DFT (r2SCAN) predicts that SiGe4 (space group R-3m, no. 166) ((11-20) biaxial strain, ε = +1%) has a volume of 22.6 Å³/atom.
DFT (PBEsol) predicts that MnAu7 (space group I4/mmm, no. 139) has a volume of 16.8 Å³/atom.
When FePt3 (Pm-3m) is measured, the volume is 14.42 Å³/atom (diffraction). DFT (PBEsol) gives FePt3 (space group P4/mmm, no. 123) (remark: not the ground state) a volume of 14.2 Å³/atom.
DFT (r2SCAN) predicts that BaMn2NP (space group Cmcm, no. 63) (remark: not the ground state; doubtful: it relaxed to a cell whose proportions differ from the given one's by over 8%) has a volume of 19.0 Å³/atom.
DFT (r2SCAN) gives MnFeCo6 (space group Pmmm, no. 47) (remark: doubtful) a volume of 11.3 Å³/atom.
r2SCAN+D3(BJ) predicts that C14H18Ag2Cl4N2 (space group C2/m, no. 12) has a volume of 11.1 Å³/atom.
HSE06+D3(BJ) gives Pd3Sb2S8 (space group P-3m1) a volume of 23.8 Å³/atom.
As measured, SO2 (Aea2) at ambient pressure has a volume of 18.45 Å³/atom (143 K, diffraction). rev-vdW-DF2 predicts that SO2 (space group Aea2) (at 0.5 GPa) has a volume of 16.6 Å³/atom.
rev-vdW-DF2 predicts that HfS3 (space group Cmcm) (+1% biaxial strain in the (010) plane) has a volume of 20.9 Å³/atom.
r2SCAN+rVV10 predicts that Hg3Cd2S5 (space group R3m, no. 160) has a volume of 23.8 Å³/atom.
In experiments on VRu (Pm-3m), the volume is 13.50 Å³/atom (diffraction). DFT (r2SCAN) predicts that VRu (space group Imma, no. 74) has a volume of 13.4 Å³/atom.
DFT (PBEsol) gives LaPtAlGe (space group Cmcm, no. 63) (-1% [010] uniaxial strain) a volume of 20.5 Å³/atom.